Sc3Hf3MnTe2 [P-62m] was studied in HSE06, where its theoretical band gap equals 0.00 eV.

Co_Ti in β-Ti3Au (1 in 24) was studied in r2SCAN, where its density of states N(E) averaged over approximately EF ± 0.4 eV equals 0.936 states/eV per atom.

The (1 1 0) surface plane of RhPt2Al3 [P4/mmm] (10.3 Å film) was studied in HSE06, where its density of states N(E) averaged over approximately EF ± 0.2 eV equals 0.241 states/eV per atom.

Fe7Ga3 [C2/m] was studied in HSE06, where its density of states N(E) averaged over approximately EF ± 0.2 eV equals 0.396 states/eV per atom, its spin polarization around the Fermi energy equals -35.58 % and its largest single-site spin moment (m_max) equals 2.988 μ_B.

The (10-10) surface of MgCuP [P-62m] (16.3 Å film) was studied in BEEF-vdW (remark: doubtful: it includes the strain energy of another functional's geometry), where its E_surf equals 1.06 J m-2.

Within mBEEF, the (1 1 1) surface plane of Mn3Pt [Pm-3m] (6.2 Å film) (remark: doubtful) is found to have a net magnetization of 2.88 Bohr magnetons per atom.

Within OFR2, Ni_W in tetragonal tungstia [P4/ncc] (25% Ni) is found to have a net magnetic moment of the simulation cell (spin only) of 2 μ_B and a largest single-site spin moment (m_max) of 0.873 μ_B.

Within r2SCAN, Re_W in β-tungsten monoboride (1 in 14) is found to have an a-axis length of 3.153 Å, a b of 8.464 Å, a unit-cell edge length c of 3.093 Å, an average distance from the impurity site to the 7 nearest atoms of 2.342 Å and a per-atom volume change ΔV/V0 of -0.251 %.

Within PBEsol, FeCuSb2Te2 [Pmc21] (remark: not the ground state) is found to have an enthalpy of mixing ΔH_mix from the Pnma end members CuSbTe and FeSbTe of 0.753 meV atom⁻¹, a VRH Poisson's ratio of 0.353, a longitudinal sound speed in the polycrystalline material of 3.337 km s⁻¹, a polycrystalline transverse sound velocity of 1.591 km s⁻¹ and an elastic-constant Debye temperature TD of 176.2 K.

Within vdW-DF3-opt1, a (0001)-oriented film of MoRu2 (about 13 Å thick, with Ni for the outermost Ru) is found to have a density of states N(E) averaged over approximately EF ± 0.2 eV of 0.899 states/eV per atom.

A (001)-oriented film of Ba3Ag2Sn2 (about 8 Å thick (on the ordered crystal's own axes), with Pb for the outermost Sn) was studied in r2SCAN, where its work function equals 2.68 eV.

Within HSE06, Cu4LaSb3O4S2Se2 [I4mm] is found to have a theoretical density of 6.705 g cm⁻³, a ⟨dNN⟩ of 2.316 Å, an a-axis length of 5.419 Å, a unit-cell edge length c of 17.62 Å, an average bond length from Sb to its 4 closest atoms of 2.211 Å and an average bond length from La to its 4 closest atoms of 2.494 Å.

Within PBEsol, Mg2Cd2HgS5 [Cm] is found to have a B0 of 59 GPa.

CaIrO3-type magnesium metagermanate was studied in TASK, where its theoretical largest Eg near the Fermi energy equals 4.724 eV and its theoretical HOMO-LUMO energy gap ΔEHL equals 4.724 eV. As measured, MgGeO3 (Pbca) has an optical gap of 5.68 eV (polycrystal, 295 K, diffuse reflectance).

Within rev-vdW-DF2, the (10-10) surface plane of Hf5MoN6 [P-62m] (13.8 Å film) is found to have a work function of 3.94 eV.

CrIr2Ru3 [Amm2] was studied in v2-sregTM, where its density of states N(E) averaged over approximately EF ± 0.4 eV equals 0.855 states/eV per atom.